DFT results

Ti4CP2N (space group P-3m1) | PET-OMAD-S (machine-learned potential) | incompressibility 193 GPa
Cu2AlBSe4 (space group I-4) | HSE06 | mean atomic volume 19 Å^3/atom
alpha-SnSe (space group Pnma), +6.75% shear strain between [010] and [100] | rVV10 | softest optical mode frequency at q = 0 (negative if unstable) 22.38 cm^-1
TaNb3AsBi3 (space group Pmm2), -2.4% uniaxial strain along [010] | r2SCAN | lattice parameter a 3.728 Å | unit cell dimension b 3.635 Å | lattice parameter c 12.74 Å | ρ 11.18 g/cc | average nearest-neighbor distance 2.776 Å | shortest Ta–neighbor distance in the first coordination shell 2.844 Å
Fr2WOCl5 (space group I4mm), +2% biaxial strain in the (001) plane | PBEsol (remark: doubtful: the cell may not be fully relaxed; without LO-TO splitting) | highest optical phonon frequency at Γ 953 cm^-1
Cs2LiAlCl6 (space group Fm-3m), at 1.5 GPa | PBEsol | softest optical mode frequency at q = 0 (negative if unstable) 63.80 cm^-1 | one-third of the trace of the high-frequency dielectric tensor 3.243 | polarization-averaged long-wavelength refractive index 1.801 | linear birefringence (e-ray index minus o-ray index) 0.000
BaHfV2O8 (space group P-3m1), +2% biaxial strain in the (10-10) plane, other dimensions held | PET-MAD-S 1.6 (machine-learned potential) | E_strained − E_unstrained 6.163 meV per atom | average in-plane stress (tensile positive) 2.841 GPa
Nb3Mo3CuAl (space group Pmm2) | PBEsol | mean atomic volume 16 Å^3/atom
ScAlO3 (space group P21/m) | r2SCAN+D3(BJ)-ATM | mean atomic volume 12 Å^3/atom [experiment: ScAlO3 (Pnma): volume = 9.30 Å³/atom (diffraction)]
ZrVSe2Te2 (space group P2/m) | rVV10 | softest optical mode frequency at q = 0 (negative if unstable) 76.39 cm^-1
AuNiSb2 (space group P-3m1) | AM05 | DOS near E_F (about ±0.2 eV) 0.420 states/eV per atom | mean Fermi speed 7.109 10⁵ m/s
Hf2ReS3Te3 (space group P3m1) | rVV10 | incompressibility 35 GPa
Li2BeGeSe4 (space group I-4) | HSE06 | calculated band gap 2.9 eV
LiNbO3-type MgSiO3 | TPSS | orientationally averaged effective hole mass (harmonic average) 1.789 m₀
RuIr (space group P4/nmm), on the lattice of RuNi | PBEsol | ρ_ab (phonon-limited, 300 K) 3.573 uOhm cm | e-ph resistivity at 300 K (I ∥ c) 4.422 uOhm cm | electron-phonon coupling parameter 0.396 | electron mean free path at 300 K 11.05 nm
orthorhombic SiS2 | optPBE-vdW (remark: without LO-TO splitting) | highest optical phonon frequency at Γ 594 cm^-1 [experiment: highest zone-centre phonon = 630 cm⁻¹ (bulk chain structure of edge-sharing tetrahedra, Raman)]
Al2InP3 (space group P6322), -3.6% biaxial strain in the (10-10) plane | PET-OMAD-S (machine-learned potential) | softest optical mode frequency at q = 0 (negative if unstable) 73.56 cm^-1
CaTl2Cl4 (space group C2/m) | PBEsol | calculated E_g^dir 3.657 eV
Mg2SeTe (space group R-3m), +0.5% uniaxial strain along [1-100] | r2SCAN | lattice parameter a 4.051 Å | lattice parameter c 19.77 Å | ρ 4.539 g/cc | average nearest-neighbor distance 2.824 Å | shortest Se–neighbor distance in the first coordination shell 2.792 Å | distance from Se to its farthest first-shell neighbor 2.805 Å
K6O2Te (space group P-31m), on the lattice of K6O2Se | HSE06 | average nearest-neighbor distance 2.664 Å | average distance from the Te site to its 6 nearest neighbors 3.439 Å
Cu2Sn3 (space group P-3m1) | r2SCAN | calculated band gap 0.0 eV
Lu2TaNbO8 (space group P2) | EV93 | orientationally averaged effective hole mass (harmonic average) 1.895 m₀
Al6C3TeS2 (space group C2) | LDA | calculated band gap 0.0 eV
BaBi2S4 (space group Cmcm) | PET-OMat-S (machine-learned potential) | arithmetic mean of the Voigt and Reuss shear moduli 20.55 GPa | E_VRH 54.50 GPa | Poisson's ratio (Hill) 0.326 | isotropic aggregate V_P 3.719 km/s | transverse elastic wave velocity in the polycrystal 1.888 km/s | Debye temperature derived from elastic moduli 207.1 K
TiSnS3Se (space group Cm) | rVV10 | formation energy per atom -0.8 eV per atom
NaCl, +2.4% biaxial strain in the (110) plane, other dimensions held | PBEsol (remark: without LO-TO splitting) | highest optical phonon frequency at Γ 153 cm^-1 [experiment: NaCl (Fm-3m): highest zone-centre phonon = 164 cm⁻¹ (film, far-infrared transmission)]
Ti2Ni (space group I4/mcm), on the lattice of Hf2Ni | PBEsol | calculated band gap 0.0 eV
Co5Pd (space group P-3m1), at 15 GPa | PBEsol | mean atomic volume 11 Å^3/atom
MgYZn4 (space group P6/mmm) | HISS | softest optical mode frequency at q = 0 (negative if unstable) 82.90 cm^-1
In3VNi2Se6 (space group P-62m) | HSE06 | mean atomic volume 22 Å^3/atom
AgMnInTe3 (space group P1) | r2SCAN (remark: doubtful) | orientationally averaged effective hole mass (harmonic average) 0.726 m₀
In2BiSbS4 (space group P2/m) | PET-OMAD-S (machine-learned potential) (remark: without LO-TO splitting) | highest optical phonon frequency at Γ 242 cm^-1